Zr3ScC (Pm-3m) by r²SCAN (remark: without LO-TO splitting) -> top optical phonon 498 cm-1
Ga4B2PSb5 (P3m1) by MACE-MPA-0 (machine-learned potential) -> bulk modulus 61 GPa
ordered Cs1.5K0.5LiP (Pm) by GGA-PBEsol (remark: without LO-TO splitting) -> top optical phonon 506 cm-1
Au3La3SbAs2H3 (R3) by HSE06 -> energy of formation -0.9 eV/atom
ordered GaTe0.25Se0.5S0.25 (Pm) by rVV10 -> bulk modulus 29 GPa
ordered Cs0.5RbK0.5S (P-4m2) by BLYP -> mean electronic relative permittivity 3.180, long-wavelength refractive index (mean over directions) 1.783, birefringence (extraordinary less ordinary index) 0.001
MnMgC2O6 (R-3), (10-10) biaxial strain, ε = -0.5% by PET-OMat-S (machine-learned potential) -> lowest optical phonon at the zone centre (negative if imaginary) 170.2 cm⁻¹
SrS3 (Aea2) by r²SCAN -> energy of formation -1.2 eV/atom
GaN, (10-10) biaxial strain, ε = +1% by GFN1-xTB (tight binding) -> volume 13 Å³/atom; vs experimental value: unstrained GaN (P63mc): volume = 11.52 Å³/atom (diffraction)
ordered Cd0.5Hg0.5Se0.5Te0.5 (P-6m2) by r²SCAN -> mean electron mass 0.15 m_e
InAu4Ni (P4/mmm) by GGA-PBEsol -> lowest optical phonon at the zone centre (negative if imaginary) 43.43 cm⁻¹
ordered Hg0.5Zn0.5S (R3m) by HSE06 -> calculated band gap 1.4 eV
CsBr (P63/mmc), input structure in space group P63/mmc by QSGW -> calculated band gap 7.3 eV; vs experimental value: CsBr (Pm-3m): band gap = 7.3 eV
LiCeGe (P63/mmc) by PET-OMat-S (machine-learned potential) -> bulk modulus 46 GPa
ZrSHCl (R3m), +2.4% strain applied along the [1-100] axis by LDA -> volume 16 Å³/atom
Al3CuCo2Ca3Sr3 (Cm) by PBEsol+DMFT -> largest lasting moment of a d shell in the paramagnet 0.192 μB, largest instantaneous moment of a d shell 1.362 μB, mass enhancement of the quasiparticles 1.133
RbNaMgSe2 (I-4m2) by RS-DDH -> calculated band gap 3.5 eV
B3As2Sb (P3m1) by B3PW91 -> calculated smallest direct gap 2.741 eV
cubic CaF2, fluorite (C1) input geometry by MS-PBEl -> energy of formation -3.9 eV/atom; vs experimental value: formation enthalpy = -1228 kJ/mol (fluorite, 298.15 K)
Zr3HfCN2 (Imm2), using the HfNb3CN2 cell parameters by r²SCAN -> electron-phonon coupling constant λ 1.037, electrons' mean free path at 300 K 2.549 nm
ordered ZnTe0.75Se0.25 (Amm2) by PET-OMAD-S (machine-learned potential) (remark: doubtful: the cell is unstable against strain in DFT) -> shear modulus (Hill average) 11.00 GPa, Young's modulus (Hill average) 30.61 GPa, Poisson's ratio (Hill average) 0.391, longitudinal speed of sound in a polycrystal 3.385 km/s, transverse speed of sound in a polycrystal 1.432 km/s, elastic Debye temperature 158.8 K
Al2SiSe (I-42d) by LDA -> bulk modulus 66 GPa
CoGe2 (Cmce), (100) biaxial strain, ε = +1.5% by r²SCAN -> lattice constant a 10.68 Å, lattice constant b 5.687 Å, lattice constant c 5.690 Å, density 7.851 g/cm³, mean distance to the nearest neighbour 2.464 Å, shortest distance from Co to its first shell of neighbours 2.455 Å; vs experimental value: unstrained CoGe2 (face-centered orthorhombic): density = 7.5 g/cm³
Sn2PtPdS8 (P-1), (100) biaxial strain, ε = +1.2% by rVV10 -> energy relative to the unstrained cell 2.998 meV/atom, mean in-plane stress, positive in tension 1.841 GPa